Mg3Zn2O5 (R-3m), -3% uniaxial strain along [1-100], other dimensions held; DFT (PBEsol); E_strain: 8.780 meV per atom; applied uniaxial stress (σ > 0 for tension): -10.13 GPa
Ru2Ni (C2/m), -0.5% biaxial strain in the (001) plane; DFT (PBEsol); a: 9.433 angstrom; lattice constant b: 2.648 angstrom; lattice constant c: 6.142 angstrom; ρ: 11.64 g/cc; average nearest-neighbour interatomic distance: 2.536 angstrom; d_min(Ru–first shell): 2.536 angstrom
WC-type molybdenum mononitride (P6̄m2, no. 187); DFT (PBEsol); ρ: 9.243 g/cc; average nearest-neighbour interatomic distance: 2.165 angstrom; a: 2.843 angstrom; lattice constant c: 2.823 angstrom; average distance from the N site to its 6 nearest neighbors: 2.165 angstrom [experimental value: a = 2.86, c = 2.804 Å (WC type); MoN (hexagonal): density = 9.18 g/cm³ (theoretical density)]
VTiSi₂ (Cmmm, no. 65); DFT (PBEsol); volume: 13.4 Å3/atom
InSbSeTe₂ (R3m, no. 160); DFT-LDA; heat of formation: -0.26 eV atom⁻¹
KLaRu₂O₆ (Amm2, no. 38), +2.4% biaxial strain in the (001) plane; DFT (PBEsol); a: 7.531 angstrom; lattice constant b: 3.294 angstrom; lattice constant c: 9.900 angstrom; ρ: 6.439 g/cc; average nearest-neighbour interatomic distance: 2.095 angstrom; d_min(Ru–first shell): 1.876 angstrom
Hg₂PCl (P3m1, no. 156); DFT (PBEsol); DOS near EF (about ±0.2 eV): 0.160 states/eV per atom; mean carrier speed at the Fermi energy: 3.854 10⁵ m/s
ordered Co₂Hf₀.₅Zr₀.₅Si₂ (Cmmm, no. 65), +5.4% shear strain between [010] and [100]; PET-OMat-S (machine-learned potential); E_strain: 12.81 meV per atom; shearing stress: 5.654 GPa
MgSiO₃ (magnesium metasilicate) (C2/m, no. 12), +2.25% uniaxial strain along [010]; HSE06@PBE; calculated minimum direct band gap: 6.311 eV [experimental value: unstrained MgSiO3 (enstatite, Pbca): band gap = 8.8 eV (300 K, normal-incidence specular reflectance)]
Mn₂NiAuSb₂ (R3m, no. 160), at 8 GPa; LAK; calculated bandgap energy: 0.00 eV
ZrCrN2 (R-3m), at 6 GPa; PET-OMat-S (machine-learned potential); volume: 10.1 Å3/atom
cubic perovskite strontium hafnate, at 2 GPa; HSE06@PBE; calculated minimum direct band gap: 5.861 eV [experimental value: SrHfO3 (Pnma): band gap = 6.1 eV (film, spectroscopic ellipsometry)]